Simulation summary

SnPbGe2 (space group P-4m2) was studied in PW91, where its V/N equals 32.2 Å^3/atom. hexagonal GeSb₂Te₄ (space group R-3m) was studied in rVV10, where its V/N equals 31.6 Å^3/atom. Within DFT (r2SCAN), PbCd₅S₂Se₄ (space group Cm) (uniaxial [010] strain of -0.75%) is found to have a V/N of 29.0 Å^3/atom. RuFe2Ni (space group P4/mmm) was studied in MACE-MPA-0 (machine-learned potential), where its V/N equals 12.3 Å^3/atom. Te₃MoO₁₂ (space group P4/mmm) was studied in PET-MAD-S 1.6 (machine-learned potential), where its V/N equals 13.6 Å^3/atom. Within rev-vdW-DF2, Ge₂SSe (space group Pmn2₁) (-0.8% (010) biaxial strain) is found to have a V/N of 22.0 Å^3/atom. Within rVV10, PbSi₂CGe₂ (space group P3m1) is found to have a V/N of 19.6 Å^3/atom. Within PET-OMAD-S+D3(BJ) (machine-learned potential), W₃MoS₈ (space group Imm2) (+0.75% (010) biaxial strain) is found to have a V/N of 16.7 Å^3/atom. NaPbAs (space group P4₂/mmc) was studied in DFT (r2SCAN), where its V/N equals 31.0 Å^3/atom. Within DFT (PBE), monoclinic ZnWO₄ (-2% (100) biaxial strain) is found to have a V/N of 11.2 Å^3/atom. In the lab, unstrained ZnWO4 (P2/c) shows a volume of 11.03 Å³/atom (diffraction). Within DFT (LDA), high-temperature Ru₂Ge₃ (+1.5% (001) biaxial strain) is found to have a V/N of 15.0 Å^3/atom. Measurements on unstrained Ru2Ge3 (P-4c2) find a volume of 14.76 Å³/atom (diffraction). Within SevenNet-l3i5 (machine-learned potential), PbCaZrRuO₆ (space group F-43m) is found to have a V/N of 13.4 Å^3/atom. NbRuCo (space group Imma) (-1% (100) biaxial strain) was studied in PET-OMat-S (machine-learned potential), where its V/N equals 14.1 Å^3/atom. LaTiAsO₆ (space group P312) was studied in SevenNet-l3i5 (machine-learned potential), where its V/N equals 12.9 Å^3/atom. Ga4S3Se3 (space group P2/m) was studied in PBE+D3(BJ), where its V/N equals 20.4 Å^3/atom. NaZnO₄ (space group P2/m) was studied in DFT (LDA), where its V/N equals 10.2 Å^3/atom. Within PET-MAD-S 1.6 (machine-learned potential), Mg₃F₂Br₄ (space group I4/mmm) is found to have a V/N of 25.4 Å^3/atom. Bi2S3 (space group R-3m) (+1.5% biaxial strain in the (0001) plane) was studied in PET-MAD-S 1.6+D3(BJ) (machine-learned potential), where its V/N equals 26.3 Å^3/atom. Measurements on unstrained Bi2S3 (Pnma) find a volume of 25.11 Å³/atom (diffraction). ω-Ti (pressure: 4 GPa) was studied in rev-vdW-DF2, where its V/N equals 16.2 Å^3/atom. When Ti (P63/mmc) at ambient pressure is measured, the volume is 17.64 Å³/atom (diffraction). YInAlN₃ (space group I4mm) (pressure: 5 GPa) was studied in PET-OMAD-S (machine-learned potential), where its V/N equals 11.7 Å^3/atom. Within rev-vdW-DF2, BePb₄SSe₄ (space group I4mm) is found to have a V/N of 26.8 Å^3/atom. ScInN₂ (space group R-3m) was studied in MACE-MPA-0 (machine-learned potential), where its V/N equals 12.2 Å^3/atom. CoNi₂Si₆ (space group P-3m1) was studied in MACE-MPA-0 (machine-learned potential), where its V/N equals 13.3 Å^3/atom. Within DFT (PBE), Mg₂Zn₃S₃Se₂ (space group R3m) is found to have a V/N of 22.7 Å^3/atom.